formula	space group	system	functional	result	experiment
Mg	Fd-3m	-	r2SCAN+rVV10	enthalpy of formation 0.1 eV atom⁻¹	-
Hf4Ir2Pd2Sn2SbAs	R3m	-	DFT (r2SCAN)	V/N 20 Å³/atom	-
Sn4Se3S	R3m, No. 160	-	hybrid DFT (HSE06)	computed Eg^dir 0.65 eV; computed E_gap with SO coupling 0.46 eV; density 5.44 g/cm³; energy relative to competing phases 48 meV/atom	Sn4Se3S (alloy, Pnma): band gap = 0.94 eV (300 K), band gap = 0.99 eV (77 K)
KMnW2O8	P-1	-	hybrid DFT (HSE06)	computed band-gap energy 3.0 eV	-
Gd3Cu2Al3O12	Ia-3d, No. 230	-	r2SCAN+U	bulk modulus 171 GPa	-
PbLuO2	R-3m, No. 166	-	DFT (r2SCAN)	density 9.89 g/cm³; energy relative to competing phases 112 meV/atom; cohesive energy of the solid 5.82 eV atom⁻¹; density of states at the Fermi level 0.11 per eV per atom	-
LiSrAs	P-6m2, No. 187	-	r2SCAN+rVV10	hydrogenic acceptor binding energy 38.9 meV; aB* of a hydrogen-like acceptor 10.9 Å; donor level depth EC − ED (hydrogenic model) 53.9 meV; effective donor Bohr radius aD 8.3 Å; static relative permittivity εr screening a point charge 16.6	-
Mn2Co3Ge (132) surface	Cmmm, No. 65	-	DFT (r2SCAN)	electron work function 4.4 eV	-
Ca5Ga6V4O24	I4122, No. 98	-	hybrid DFT (HSE06)	net spin moment 0.0 μB per atom	-
Ti17O32	Imm2, No. 44	-	DFT (r2SCAN)	enthalpy of formation -3.3 eV atom⁻¹	-
ZrTc (110) surface	Pm-3m, No. 221	-	DFT (r2SCAN)	surface energy 2.4 J/m²	-
RbHf3N4	P63mc, No. 186	-	DFT (r2SCAN)	enthalpy of formation -1.5 eV atom⁻¹	-
LiAgHgGeSe4	I-4, No. 82	neutral Ge vacancy (V_Ge), Ge-rich	r2SCAN+rVV10	formation energy 3.2 eV	-
Ta3SiN	Cmcm	-	DFT (r2SCAN)	net spin moment 0.0 μB per atom	-
HfTe	P4/nmm	-	r2SCAN+rVV10	V/N 25 Å³/atom	-
Ba5Hg3O	P4/mmm, No. 123	-	r2SCAN+rVV10	net spin moment 0.0 μB per atom	-
CuAl2PN4 (101) surface	I-4, No. 82	-	DFT (r2SCAN)	surface energy 2.3 J/m²	-
Ba3SnSi3Se	Pnma, No. 62	-	r2SCAN+rVV10	V/N 32 Å³/atom	-
Ru3SeS5	P212121	-	DD-r2SCANH with spin-orbit coupling	DD-r2SCANH minimum direct gap minus fundamental gap 0.07 eV	-
HfZr2TaC2N2	Cmmm, No. 65	-	DFT (r2SCAN)	enthalpy of formation -1.4 eV atom⁻¹	-
Th11O12Te10	I4/mmm	-	r2SCAN+rVV10	net spin moment 0.0 μB per atom	-
olivine-type Cd2GeO4	-	-	DFT (r2SCAN)	net spin moment 0.0 μB per atom	-
Cs16Li16Co7O28(SO4)	P1	-	r2SCAN+U	enthalpy of formation -1.7 eV atom⁻¹	-
CsMg6Ti11Cd3ZnB30	P3m1, No. 156	-	DFT (r2SCAN)	net spin moment 0.0 μB per atom	-